gallium(III) oxide(010) surface (Cc, #9) by r2SCAN+rVV10 -> semilocal electron affinity 6.00 eV, semilocal ionisation energy 8.70 eV; vs experiment: Ga2O3 (C2/m): electron affinity = 4 eV (approximate)
zinc blende cadmium telluride(110) surface by r2SCAN+rVV10 -> semilocal electron affinity 4.33 eV, semilocal ionisation energy 5.50 eV; vs experiment: ionisation energy = 5.78 eV ((110) face, photothreshold); CdTe (F-43m): electron affinity = 4.28 eV
CrBaF5(001) surface (P212121, #19) by r2SCAN+rVV10 -> semilocal electron affinity 1.98 eV, semilocal ionisation energy 5.52 eV
Li4Ta3NbO12 (R3), (10-10) surface by r2SCAN+rVV10 (remark: from the mean of two faces 0.4 eV apart) -> semilocal electron affinity 4.00 eV, semilocal ionisation energy 8.17 eV
Sn2TiO6(110) surface (P42/mnm, #136) by r2SCAN+rVV10 -> semilocal electron affinity 5.67 eV, semilocal ionisation energy 7.91 eV
silicon monoselenide(010) surface (Cmc21, #36) by r2SCAN+rVV10 -> semilocal electron affinity 4.03 eV, semilocal ionisation energy 4.87 eV
ScLa3O6(21-34) surface (R-3, #148) by r2SCAN+rVV10 -> semilocal electron affinity 0.31 eV, semilocal ionisation energy 4.78 eV
barium metatantalate(100) surface (Fm-3m, #225) by r²SCAN -> semilocal electron affinity 3.01 eV, semilocal ionisation energy 5.51 eV
Ag2In2TeSe3 (C2), (001) surface by r2SCAN+rVV10 (remark: from the mean of two faces 0.3 eV apart) -> semilocal electron affinity 4.97 eV, semilocal ionisation energy 5.45 eV
CrVO4-type indium phosphate(112) surface (Cmcm, #63) by r2SCAN+rVV10 -> semilocal electron affinity 5.00 eV, semilocal ionisation energy 8.34 eV
ZnAlPSe (R3m), (01-18) surface by r2SCAN+rVV10 -> semilocal electron affinity 3.59 eV, semilocal ionisation energy 5.97 eV
BiSmO4(021) surface (C2/c, #15) by r2SCAN+rVV10 (remark: 4f levels left out) -> semilocal electron affinity 5.27 eV, semilocal ionisation energy 6.50 eV